compound  symmetry  system  theory  remark  valence band maximum below the vacuum level [eV]  experimental value
monoclinic HgCu₂GeSSe₃  Cm  (010) surface plane, 12.1 Å thin film  HSE12s  -  6.2  -
In5P3As2  C2  (100) surface, 18.8 Å film  optB86b-vdW  -  4.5  -
tetragonal Na₅HCl₄  I4/mmm  (100) surface plane, 3.9 Å thin film  r2SCAN  -  5.6  -
rhombohedral PtSn₂Se₆  R3̄  atomically thin sheet, 1-layer slab  vdW-DF3-opt2  -  6.3  -
Rb2NbO3F  I4mm  (100) surface, 8.0 Å film  HSE06  -  5.4  -
Ge2SSe  Pmc21  sheet, 2 layers  rev-vdW-DF2  doubtful  4.8  Ge2SSe (alloy, Pnma): ionisation energy = 5.6 eV (XPS)
Zr2N2O  I4/mmm  (100) surface, 10.0 Å film  HLE16  -  5.7  -
orthorhombic SnZrSe₄  Cmc2₁  atomically thin sheet, number of layers: 3  LDA  -  5.0  -